First-principles data

| formula | symmetry | functional | volume per atom [Å3/atom] | observed |
|---|---|---|---|---|
| AsF6K | R-3 | PET-MAD-S 1.6+D3(BJ) (machine-learned potential) | 13.4 | volume = 14.17 Å³/atom (291 K, diffraction) |
| ordered Al0.875Ga0.125Te0.5Se0.5 | R3m | PBE+D3(BJ) | 27.3 | - |
| C5Hf2NbTi2 | Imm2 | DFT (PBEsol) | 11.1 | - |
| CaSb2Zr | R-3m | SevenNet-0 (machine-learned potential) | 28.6 | - |
| NiCu4Al5 | Cm | DFT (PBE) | 13.9 | - |
| K | Im-3m | revPBE | 67.3 | volume = 71.77 Å³/atom (66 K, diffraction) |
| BeO2Zn | Cm | DFT (PBE) | 9.4 | - |
| C2SiTi | P6_3mc | DFT (PBE) | 11.8 | - |
| ReS3SeW | P3m1 | PBE+D3(BJ) | 18.0 | - |
| Be2CaGe2 | P4/nmm | MACE-MPA-0 (machine-learned potential) | 16.1 | volume = 16.03 Å³/atom (diffraction) |
| AgAl3Cu | P3m1 | EAM (force field) | 17.2 | - |
| BiSb3Se4Te2 | Pm | SevenNet-l3i5+D3(BJ) (machine-learned potential) | 28.2 | - |
| Fe2P-type Co2P | - | PET-OMat-S (machine-learned potential) | 10.7 | Co2P (Pnma): volume = 10.92 Å³/atom (diffraction) |
| CuRu | R-3m | DFT (PBE) | 13.2 | - |
| ordered Mg0.875Zn0.125 | P-6m2 | DFT (PBE) | 21.7 | - |
| alpha-C2Y | - | DFT (r2SCAN) | 13.9 | volume = 13.95 Å³/atom (diffraction) |